Calculated properties

* Ag7AsS6 (P213): B3LYP ΔEf -0.18 eV per atom [experiment: formation enthalpy -201 kJ/mol, or -0.149 eV per atom (by electromotive force measurements)]
* orthorhombic zinc silicon nitride (No. 33): GGA-PBE a-axis lattice constant 5.282 Å, b lattice parameter 6.306 Å, lattice parameter c 5.070 Å [experiment: a = 5.246, b = 6.28, c = 5.022 Å (powder XRD, on the paper's own axes)]
* monoclinic diarsenic tritelluride: SCAN, Reuss's bound, as under hydrostatic pressure incompressibility 17 GPa [experiment: bulk modulus 24 GPa (powder, high-pressure X-ray diffraction)]
* USi2 (I41/amd): LAK a-axis lattice constant 4.032 Å, lattice parameter c 14.069 Å [experiment: a = 3.922, c = 14.154 Å]
* CaWO4 (I41/a), on the r2SCAN structure: HSE06, changed by as much as spin-orbit coupling changes the semilocal one calculated band gap 5.66 eV
* ε-cobalt monosilicide: r²SCAN E_coh 5.16 eV per atom
* calcite-type iron(III) borate (No. 167): r2SCAN+rVV10 (remark: the highest polar mode's) Γ-point TO mode frequency 1201 cm⁻¹
* orthopyroxene-type manganese metagermanate: RPBE ΔEf -1.44 eV per atom
* C15 YFe2: PBE+D3 spin magnetic moment of Y 0.29 μB, spin magnetic moment of Fe 1.80 μB [experiment: ordered moment 1.77 μB (cubic, for Fe, from net magnetization and neutron Y moment)]
* alpha-SnSe (Pnma): SCAN a-axis lattice constant 11.570 Å, b lattice parameter 4.106 Å, lattice parameter c 4.698 Å [experiment: a = 11.5, b = 4.1, c = 4.4 Å (orthorhombic, Pnma setting, powder X-ray diffraction, on the paper's own axes)]
* scheelite-type strontium molybdate(VI): PBE+D3 ΔEf -2.60 eV per atom [experiment: formation enthalpy -1559 kJ/mol (tetragonal)]
* diamond cubic elemental silicon (No. 227): GGA-PBEsol volume 20.1 Å³/atom [experiment: volume 20.02 Å³/atom (diffraction)]